We ran DFT (r2SCAN) on a (010)-oriented surface of Cd1 Cu2 Se2 Sn1 Te2 (Fmm2, no. 42) and found that its γ_surf is 0.36 J m⁻².

We ran DFT (r2SCAN) on Sc3MoN4 (I-43m) and found that its Debye sound velocity is 6.19 km/s, its max. P-wave velocity V_P over all directions is 9.37 km/s, its slowest speed of sound in any crystal direction is 5.49 km/s, its characteristic acoustic impedance of the polycrystalline material is 50.5 MRayl and its Cahill minimum thermal conductivity κ_min at 300 K is 1.57 W/mK.

We ran evGW0 from r2SCAN on KZn2(BO3)Br2 (R32) and found that its lowest direct quasiparticle bandgap at the evGW₀ level is 7.50 eV. When it is measured, the optical gap is 5.93 eV (UV absorption).

When HgBiP (P3m1) is calculated with DFT (r2SCAN), the spectral width of the hyperbolic region is 0.00 eV, the CIELAB chroma is 2, the CIE 1976 lightness (L*) is 85, the a* (+ red, − green) is -2, the b* is 0.0 and the plasma energy (minimum over polarisation directions) is 4.09 eV.

When Fe2Co3Al (Cmmm) is calculated with DFT (PBEsol), the average phonon-limited current spin polarization is 88 %, the maximum current spin polarization in any direction (electron–phonon scattering only) is 95 %, the magnitude of the mean phonon-limited current spin polarization is 88 % and the intrinsic (phonon-limited) resistivity along the easy transport direction at 300 K is 4.54 μΩ-cm.

When Bi1 P5 (P2_1, no. 4) is calculated with hybrid DFT (HSE06), the computed band-gap energy is 0.24 eV.

We ran r2SCAN, for the best-conducting or the mean polarisation on Bi3 La4 Se1 (P2/c, no. 13) and found that its E_pl of the lowest plasmon mode (best-conducting or average polarization) is 0.84 eV.

We ran DFT (r2SCAN) on Bi1 Sc3 Te2 (Immm, no. 71) and found that its ρ is 6.36 g cm⁻³, its signed distance to the hull of all other phases (positive above) is 53 meV atom⁻¹, its E_coh per atom is 4.28 eV atom⁻¹ and its DOS at E_F is 0.64 per eV per atom.